Simulation summary

compound, space group, functional, remark, result, experiment
MgNiP2O7, C2, r2SCAN+U, -, largest atomic magnetic moment 1.74 μ_B; net magnetization 0.00 T; energy advantage of parallel spin alignment over the best alternative arrangement -2 meV per magnetic atom, -
VPd2Cu, I4/mmm, DFT (r2SCAN), -, largest atomic magnetic moment 1.76 μ_B; net magnetization 0.00 T; absolute DOS spin polarization at E_F 0.00 %; energy advantage of parallel spin alignment over the best alternative arrangement -113 meV per magnetic atom, -
Fe2Co3, No. 139, DFT (r2SCAN), -, largest atomic magnetic moment 3.03 μ_B; net magnetization 2.34 T; absolute DOS spin polarization at E_F 38 %; energy advantage of parallel spin alignment over the best alternative arrangement 137 meV per magnetic atom, -
SrBi3O6, R-3, DFT (r2SCAN), -, largest atomic magnetic moment 0.26 μ_B; net magnetization 0.07 T; absolute DOS spin polarization at E_F 75 %; energy advantage of parallel spin alignment over the best alternative arrangement 5 meV per magnetic atom, -
Ba2Ir3O8, No. 12, DFT (r2SCAN), -, largest atomic magnetic moment 0.30 μ_B; net magnetization 0.00 T, -
Sm3Mg2In, No. 123, DFT (r2SCAN), 4f moments left out; the magnetic order is undecided, largest atomic magnetic moment 0.09 μ_B; net magnetization 0.03 T; absolute DOS spin polarization at E_F 13 %, -
pyrochlore Lu2V2O7, No. 227, hybrid DFT (HSE06), -, largest atomic magnetic moment 0.82 μ_B; net magnetization 0.19 T; energy advantage of parallel spin alignment over the best alternative arrangement 5 meV per magnetic atom, "ordered moment 0.97 μB (powder, for V, 5 K, SQUID saturation moment per V), net moment 0.176 μB/atom (at 5 K, by magnetisation measurements, on a polycrystal)"
tungsten(V) oxide, No. 10, r2SCAN+U, -, largest atomic magnetic moment 0.66 μ_B; net magnetization 0.00 T; absolute DOS spin polarization at E_F 0.00 %; energy advantage of parallel spin alignment over the best alternative arrangement -11 meV per magnetic atom, -
NiCoV4O12, No. 1, r2SCAN+U, the magnetic order is undecided, largest atomic magnetic moment 2.57 μ_B; net magnetization 0.30 T; energy advantage of parallel spin alignment over the best alternative arrangement 0.0 meV per magnetic atom, -
PbFeO(BO3), No. 62, r2SCAN+U, -, largest atomic magnetic moment 3.95 μ_B; net magnetization 0.00 T; energy advantage of parallel spin alignment over the best alternative arrangement -39 meV per magnetic atom, -
CuCo5S8, F-43m, revTPSS, the magnetic order is undecided, largest atomic magnetic moment 1.47 μ_B; net magnetization 0.11 T; absolute DOS spin polarization at E_F 85 %; energy advantage of parallel spin alignment over the best alternative arrangement 7 meV per magnetic atom, -
HoFe2Al, No. 51, DFT (r2SCAN), 4f moments left out; the magnetic order is undecided, largest atomic magnetic moment 2.47 μ_B; net magnetization 0.72 T; absolute DOS spin polarization at E_F 11 %; energy advantage of parallel spin alignment over the best alternative arrangement 3 meV per magnetic atom, -
Hf3Ir, No. 121, DFT (r2SCAN), the magnetic order is undecided, largest atomic magnetic moment 0.09 μ_B; net magnetization 0.03 T; absolute DOS spin polarization at E_F 6 %; energy advantage of parallel spin alignment over the best alternative arrangement 3 meV per magnetic atom, -
Gd3In5O12, No. 230, DFT (r2SCAN), the magnetic order is undecided, largest atomic magnetic moment 6.91 μ_B; net magnetization 0.87 T; energy advantage of parallel spin alignment over the best alternative arrangement 0.0 meV per magnetic atom, -
MnBrF, Pmmn, DFT (r2SCAN), -, largest atomic magnetic moment 4.15 μ_B; net magnetization 0.00 T; energy advantage of parallel spin alignment over the best alternative arrangement -29 meV per magnetic atom, -
Mn7Pd9, No. 139, DFT (r2SCAN), -, largest atomic magnetic moment 4.17 μ_B; net magnetization 0.22 T; absolute DOS spin polarization at E_F 28 %; energy advantage of parallel spin alignment over the best alternative arrangement -149 meV per magnetic atom, -
PdPt4, No. 87, DFT (r2SCAN), the magnetic order is undecided, largest atomic magnetic moment 0.20 μ_B; net magnetization 0.14 T; absolute DOS spin polarization at E_F 6 %; energy advantage of parallel spin alignment over the best alternative arrangement 0.0 meV per magnetic atom, -
ZnMnIn4S8, Cm, r2SCAN+rVV10, -, largest atomic magnetic moment 4.33 μ_B; net magnetization 0.00 T; energy advantage of parallel spin alignment over the best alternative arrangement -9 meV per magnetic atom, -
K6CoSe4, No. 186, DFT (r2SCAN), -, largest atomic magnetic moment 2.44 μ_B; net magnetization 0.00 T; energy advantage of parallel spin alignment over the best alternative arrangement -2 meV per magnetic atom, -
ScMg2Al, P4mm, DFT (r2SCAN), the magnetic order is undecided, largest atomic magnetic moment 0.28 μ_B; net magnetization 0.06 T; absolute DOS spin polarization at E_F 2 %; energy advantage of parallel spin alignment over the best alternative arrangement -1 meV per magnetic atom, -
AlMoO3, No. 11, r2SCAN+U, -, largest atomic magnetic moment 1.72 μ_B; net magnetization 0.00 T; energy advantage of parallel spin alignment over the best alternative arrangement -78 meV per magnetic atom, -
UHf3N4, No. 166, DFT (r2SCAN), the magnetic order is undecided, largest atomic magnetic moment 1.59 μ_B; net magnetization 0.24 T; absolute DOS spin polarization at E_F 19 %; energy advantage of parallel spin alignment over the best alternative arrangement 0.0 meV per magnetic atom, -
BaSm2CoO5, No. 44, hybrid DFT (HSE06), 4f moments left out, largest atomic magnetic moment 2.48 μ_B; net magnetization 0.00 T, -
CsCr2Te4, No. 10, DFT (r2SCAN), the magnetic order is undecided, largest atomic magnetic moment 3.11 μ_B; net magnetization 0.26 T; absolute DOS spin polarization at E_F 39 %; energy advantage of parallel spin alignment over the best alternative arrangement 0.0 meV per magnetic atom, -